Computed values

Al2GaInO6 (R3) | MACE-MPA-0 (machine-learned potential) | elastic stiffness coefficient c44: 89.43 GPa | highest Γ-point phonon frequency of the simulation cell: 671.5 cm^-1 | energy relative to the composition-weighted average of InGa3O6 and InAl3O6 in their R3 forms: 0.557 meV/atom | VRH Poisson's ratio: 0.281 | aggregate compressional wave velocity VP: 7.618 km/s | polycrystalline shear wave velocity: 4.203 km/s
As2CoLi2Mn (P-4m2) | PET-OMat-S (machine-learned potential) | elastic stiffness coefficient c44: 25.68 GPa | VRH Poisson's ratio: 0.264 | aggregate compressional wave velocity VP: 4.540 km/s | polycrystalline shear wave velocity: 2.572 km/s | θD^el: 347.0 K
LuO3Y (R3c) | PBE | elastic stiffness coefficient c44: 71.09 GPa | VRH Poisson's ratio: 0.296 | aggregate compressional wave velocity VP: 5.708 km/s | polycrystalline shear wave velocity: 3.074 km/s | θD^el: 422.6 K
ilmenite-type magnesium metasilicate | PBE | elastic stiffness coefficient c44: 93.93 GPa | VRH Poisson's ratio: 0.242 | aggregate compressional wave velocity VP: 9.736 km/s | polycrystalline shear wave velocity: 5.683 km/s | θD^el: 900.7 K; vs experiment: C44 106 GPa (ilmenite structure, 298 K), Poisson's ratio 0.24 (akimotoite), longitudinal speed of sound 10.11 km/s (ilmenite, 298 K, VRH aggregate from single-crystal moduli), transverse speed of sound 5.89 km/s (akimotoite), Debye temperature 943 K (ilmenite, from elastic constants, from room-temperature mean sound velocity)
ErNiRuSi2 (I-4m2) | MACE-MPA-0 (machine-learned potential) | elastic stiffness coefficient c44: 72.07 GPa
HfN3Zr2 (I4/mmm) | MACE-MPA-0 (machine-learned potential) | elastic stiffness coefficient c44: 104.0 GPa
MoN2W (P-3m1) | PET-OMAD-S (machine-learned potential) | elastic stiffness coefficient c44: 296.5 GPa
As2Li2Mg3Se (P4/mmm) | PET-OMat-S (machine-learned potential) | elastic stiffness coefficient c44: 20.50 GPa
anatase-type stannic oxide | PBE | elastic stiffness coefficient c44: 39.03 GPa | VRH Poisson's ratio: 0.343 | aggregate compressional wave velocity VP: 5.900 km/s | polycrystalline shear wave velocity: 2.886 km/s | θD^el: 398.7 K; vs experiment: SnO2 (P42/mnm): Poisson's ratio 0.291 (polycrystal, 293 K), longitudinal speed of sound 6.91 km/s (polycrystal, ultrasonic), Debye temperature 570 K; SnO2 (cassiterite, P42/mnm): transverse speed of sound 3.4 km/s (mean value for mineral)
NiPd (P-3m1) | EAM (force field) | elastic stiffness coefficient c44: 46.23 GPa
Hf2NbTi2C5 (R3m) | PET-OMAD-S (machine-learned potential) | elastic stiffness coefficient c44: 188.2 GPa | VRH Poisson's ratio: 0.226
ScAlO3 (R3c) | rigid-ion Morse (force field) | elastic stiffness coefficient c44: 95.62 GPa | VRH Poisson's ratio: 0.285 | aggregate compressional wave velocity VP: 9.434 km/s | polycrystalline shear wave velocity: 5.174 km/s | θD^el: 796.0 K; vs experiment: ScAlO3 (perovskite, Pnma): longitudinal speed of sound 10.08 km/s (isotropic aggregate value), transverse speed of sound 5.72 km/s (isotropic aggregate value)
ScAlInGaO6 (R3) | SevenNet-l3i5 (machine-learned potential) | elastic stiffness coefficient c44: 79.10 GPa | highest Γ-point phonon frequency of the simulation cell: 651.5 cm^-1 | energy relative to the composition-weighted average of Sc2InGaO6 and Al2InGaO6 in their R3 forms: -0.238 meV/atom | VRH Poisson's ratio: 0.307 | aggregate compressional wave velocity VP: 7.376 km/s | polycrystalline shear wave velocity: 3.890 km/s
Ga2SeTe (P3m1) | PET-OMat-S+D3(BJ) (machine-learned potential) | elastic stiffness coefficient c44: 10.28 GPa | VRH Poisson's ratio: 0.248
ilmenite-type LiNbO3 (R-3) | vdW-DF2 | elastic stiffness coefficient c44: 12.49 GPa | VRH Poisson's ratio: 0.331 | aggregate compressional wave velocity VP: 5.399 km/s | polycrystalline shear wave velocity: 2.712 km/s | θD^el: 395.9 K; vs experiment: LiNbO3 (R3c): longitudinal speed of sound 7300 m/s, or 7.3 km/s (single crystal, quasi-longitudinal wave, about 5 deg from Z axis in Y-Z plane), transverse speed of sound 3600 m/s (single crystal, quasi-shear wave, about 5 deg from Z axis in Y-Z plane), Debye temperature 572.2 K (298 K, from elastic constants, Hill average from single-crystal elastic constants, ultrasonic pulse); LiNbO3 (trigonal, R3c): Poisson's ratio 0.261 (single crystal, 298 K, Hill average of single-crystal constants, adiabatic, ultrasonic pulse)
C3NbTaTi (I4mm) | MACE-MPA-0 (machine-learned potential) | elastic stiffness coefficient c44: 179.0 GPa